Computed values

Task: estimate the DFT (PBE) result for In2Al2AsSb3 (Pmm2).
Answer: electron effective mass m* 0.04 m0

Task: estimate the DFT-LDA result for ordered Sn0.2Ge0.1Si0.7 (Imm2, orthorhombic).
Answer: heat of formation 0.10 eV/atom

Q: What does PW91 give for a sheet of InBCO (remark: doubtful)?
A: The electron affinity (EA) is 6.63 eV.

Task: estimate the SevenNet-0 (machine-learned potential) result for Tl3SbS3 (R3m) (+2.25% uniaxial strain along [11-20]).
Answer: volume per atom 30.4 Å³/atom

Task: estimate the MEAM (force field) result for L10 CoPd ((001) in-plane biaxial strain of +2%, no out-of-plane cell relaxation).
Answer: strain energy 19.51 meV atom⁻¹ and mean in-plane stress σ∥ (positive = tensile) 11.49 GPa

Task: estimate the DFT (PBE) result for GeSi2C3 (Imm2, orthorhombic).
Answer: heat of formation 0.49 eV/atom

Task: estimate the DFT-LDA result for ordered Sc0.5Al0.5N (P3m1, trigonal).
Answer: calculated band gap 3.07 eV

In the lab, MnO2 (P42/mnm) shows an ordered moment of 2.34 μB (rutile, for Mn, neutron scattering).
Task: estimate the DFT-LDA result for beta-MnO2 (P42/mnm, tetragonal).
Answer: density of states within about 0.2 eV of the Fermi energy 0.257 states/eV per atom and maximum spin magnetic moment on a single atom 2.523 μB

Task: estimate the PBE+D3(BJ) result for ordered NbS1.5Se0.5 (P-3m1, trigonal) (ordered P-3m1 structure with 20% unlike-atom pairs).
Answer: heat of formation -1.08 eV/atom

Task: estimate the DFT (PBE) result for Li4AgInSn2 (R-3m) (+1.5% uniaxial strain along [11-20], other dimensions held).
Answer: mean nearest-neighbor separation 2.832 Å, shortest Ag–neighbor distance in the first coordination shell 2.834 Å and distance from silver to the furthest atom in its first coordination sphere 2.910 Å

Task: estimate the HSEsol result for Tl2OsBr6 (Fm-3m, cubic) (constrained to the K2OsBr6 lattice).
Answer: magnetic moment per atom 0.22 μ_B/atom

Q: What does PBE+D3(BJ) give for ZrPtS4 (P2/m, monoclinic)?
A: The electron effective mass m* is 0.45 m0.